DFT results

According to DFT-PBE, CoLiS2 (P-3m1) has a ρ of 3.78 g/cm3 and an E_coh of 3.96 eV atom⁻¹.
At the DFT-PBE level, MnW (Pm-3m) shows a maximum magnetic moment on an individual atom of 0.88 μB, a μ_0M_s of 0.00 T, a magnitude of the spin polarisation of the Fermi-level density of states of 0.0 % and a FM stabilisation energy against the most favourable competing order of -20 meV per magnetic atom.
According to r2SCAN+U, CoCsF4 (P-62m) has a maximum magnetic moment on an individual atom of 3.08 μB, a μ_0M_s of 0.00 T and a FM stabilisation energy against the most favourable competing order of -94 meV per magnetic atom.
According to DFT (r2SCAN), Mn3Li5P4 (Pban) has a ρ of 2.76 g/cm3, an energy relative to the most stable decomposition products of 19 meV/atom, an E_coh of 3.33 eV atom⁻¹ and a density of states at the Fermi level of 0.33 per eV per atom.
At the DFT (r2SCAN) level, BeTi2B4 (Immm) shows a net spin moment of 0.0 μ_B/atom.
According to r2SCAN+rVV10, Pd2HgTe3 (P-3m1) has a ρ of 9.00 g/cm3, an energy relative to the most stable decomposition products of -31 meV/atom, an E_coh of 3.20 eV atom⁻¹ and a density of states at the Fermi level of 0.22 per eV per atom.
According to DFT (r2SCAN), ScLiS2 (P-3m1) has an enthalpy of formation of -2.0 eV atom⁻¹.
At the DFT (r2SCAN) level, Al3Cu10Hf3 (Pm-3m) shows a net spin moment of 0.0 μ_B/atom.
According to r2SCAN+rVV10, TlCdSbTe3 (Cc) has a ρ of 6.97 g/cm3, an energy relative to the most stable decomposition products of 32 meV/atom and an E_coh of 2.63 eV atom⁻¹.
According to r2SCAN, from the Fermi surface, Ta3Sc6N7 (R-3m) has an average plasma frequency ωp of 2.48 eV.
According to DFT (r2SCAN), BiPd6Ce (P4/mmm) has a calculated VBM–CBM gap of 0.0 eV.
At the hybrid DFT (HSE06) level, Na2BeSi3 (Pmma) shows a calculated VBM–CBM gap of 0.0 eV.
At the DFT (r2SCAN) level, rhombohedral trinickel diselenide shows an average volume per atom of 15 Å^3/atom. Experiment gives it a volume of 15.21 Å³/atom (diffraction).
According to PBEsol+DMFT at 600 K with a fixed double counting, Cu2NiCo7 (R-3m) (double counting: fixed, kelvin: 600) has a magnetic-ion contribution to the states at the poorer edge of the DMFT gap (0 if there is no gap or a wide band sets it) of 0.0 %.
According to r2SCAN+rVV10, LiCaAs (P-62m) has an enthalpy of formation of -1.2 eV atom⁻¹.
According to DFT (r2SCAN), Cu3Rh2Sr (P6/mmm) has a net spin moment of 0.0 μ_B/atom.
At the DFT (r2SCAN) level, Ag3Rb3As2 (R-3m) shows an average volume per atom of 30 Å^3/atom.
According to r2SCAN+rVV10, ThI2Br2 (Imma) has an enthalpy of formation of -1.7 eV atom⁻¹.
According to hybrid DFT (HSE06), KTaS3 (Cmc21) has a calculated VBM–CBM gap of 0.9 eV.
According to r2SCAN+rVV10, Ga2Rb2SeS3 (Cm) has an enthalpy of formation of -1.2 eV atom⁻¹.
According to hybrid DFT (HSE06), La2NBr3 (Ibam) has a calculated VBM–CBM gap of 4.1 eV.
According to DFT-PBE, Ni3Sm2Ge (R-3m) has an enthalpy of formation of -0.5 eV atom⁻¹.
At the DFT (r2SCAN) level, Be2Tc (P63/mmc) shows a bulk modulus B0 of 224 GPa.
According to r2SCAN+U, LaCeTeF4 (R3m) (remark: the magnetic order is undecided) has a maximum magnetic moment on an individual atom of 0.95 μB, a μ_0M_s of 0.09 T and a FM stabilisation energy against the most favourable competing order of 0.0 meV per magnetic atom.